{"compound": "Bi2(SeO3)2(SeO4)", "space_group": "C2/c", "system": "element: Se", "method": "GIPAW in r²SCAN-L, on the structure from r²SCAN", "largest span of ⁷⁷Se's shielding [ppm]": 302}
{"compound": "Ba₂Cd₃Bi₄", "space_group": "Cmce", "method": "r²SCAN+rVV10", "density [g/cm³]": 8.47, "energy above competing phases [meV/atom]": -1, "cohesive energy [eV/atom]": 2.66, "states at Fermi level [per eV per atom]": 0.32}
{"compound": "Mg₂Ni₃Si Laves phase", "method": "r²SCAN+rVV10", "density [g/cm³]": 5.45, "energy above competing phases [meV/atom]": -33, "cohesive energy [eV/atom]": 4.30, "states at Fermi level [per eV per atom]": 0.37}
{"compound": "ordered AlSb₀.₇₅As₀.₂₅", "space_group": "P-43m", "method": "HSE06+D3", "formation energy [eV/atom]": -0.25}
{"compound": "Ti₈ON₃", "space_group": "C2/m", "method": "r2SCAN", "volume [Å³/atom]": 12.3}
{"compound": "YSc₂Mg₂", "space_group": "Cmcm", "system": "(041) surface plane", "method": "r2SCAN", "surface energy [J/m2]": 1.06}
{"compound": "Ta₂N", "space_group": "P-31m", "system": "spin-unpolarized", "method": "r2SCAN", "calculated band gap [eV]": 0.00, "experiment": "Ta2N (hexagonal, P63/mmc): band gap 0 eV (metallic, no gap)"}
{"compound": "Sc₅AsS₄", "space_group": "C2/m", "method": "r²SCAN+rVV10", "net magnetic moment [μB/atom]": 0.00}
{"compound": "Li₂Mg₆Al", "space_group": "Fmmm", "system": "interstitial hydrogen", "method": "r2SCAN", "binding energy of one added H atom [eV]": -0.13, "volume that one added H atom takes up [Å³]": 11.4, "change of the cell's net moment with one H atom added [μB]": 0.00}
{"compound": "Zr₂Cu", "space_group": "I4/mmm", "method": "r²SCAN+rVV10", "formation energy [eV/atom]": -0.12, "experiment": "formation enthalpy -32.85 kJ/mol (high-temperature calorimetry)"}
{"compound": "ScP₃O₉", "space_group": "Cc", "method": "HSE06", "calculated least direct gap [eV]": 7.41}
{"compound": "β-ZrNCl", "method": "HSE06", "calculated least direct gap [eV]": 3.18, "calculated band gap with spin-orbit coupling [eV]": 2.72, "experiment": "smallest direct gap 3.4 eV (at an unstated temperature, by optical absorption), band gap 2.5 eV"}
{"compound": "o-MgB₁₂C₂", "method": "r2SCAN", "volume [Å³/atom]": 7.2}
{"compound": "chalcopyrite BeGeP₂", "method": "HSE06+D3", "volume [Å³/atom]": 16.8}
{"compound": "Co₃GaSn₂", "space_group": "P6/mmm", "system": "(20-21) surface plane", "method": "r2SCAN", "work function [eV]": 4.51}
{"compound": "Sm₂PdO₄", "space_group": "Cmce", "method": "r2SCAN", "energy of the cheapest swap of two unlike atoms [eV]": 1.69}
{"compound": "SrPbO₂", "space_group": "C2/c", "method": "r2SCAN", "net magnetic moment [μB/atom]": 0.00}
{"compound": "CdIn2SiAs4", "space_group": "I-42m", "system": "Co on Si's site", "method": "r²SCAN+rVV10, against HSE06's band edges", "defect's donor level, below the conduction-band bottom [eV]": 0.71, "defect's acceptor level, above the valence-band top [eV]": 0.51, "defect's deepest level, from the nearer band edge [eV]": 0.47}
{"compound": "ordered Ge₀.₅Si₀.₅O₂", "space_group": "I-4", "method": "r2SCAN", "remark": "with most of the surface rearranged", "elongation of the equilibrium shape": 1.34, "flatness of the equilibrium shape": 1, "mean surface energy of the equilibrium shape [J/m²]": 1.347, "formation energy of a 5 nm particle [eV per atom]": -2.201}
{"compound": "Mg₂Ga₂S₅", "space_group": "P-3m1", "method": "r²SCAN+rVV10", "volume [Å³/atom]": 19.9}
{"compound": "A15 Mo₃Al", "method": "r2SCAN", "formation energy [eV/atom]": -0.26}
{"compound": "La₂MgRu₂", "space_group": "C2/c", "method": "r2SCAN", "net magnetic moment [μB/atom]": 0.00}
{"compound": "ReP₄", "space_group": "P-1", "system": "carriers: electrons", "method": "HSE06", "electron mass in HSE06, in the lightest direction [mₑ]": 0.13, "electron mass in HSE06, in the heaviest direction [mₑ]": 0.76, "assured density-of-states mass of the electrons in HSE06 [mₑ]": 0.52, "complexity factor of the electrons in HSE06": 2.9, "assured complexity factor of the electrons in HSE06": 2.9, "least vertical distance from the electrons' band to the next, near its edge, in HSE06 [eV]": 0.93}
{"compound": "BaAg₂Sb₂", "space_group": "P4/nmm", "method": "r²SCAN+rVV10", "elongation of the equilibrium shape": 1.09, "flatness of the equilibrium shape": 1, "share of the equilibrium shape on its main form of face [%]": 44, "mean surface energy of the equilibrium shape [J/m²]": 0.716, "formation energy of a 5 nm particle [eV per atom]": -0.425, "sphericity of the equilibrium shape": 0.95}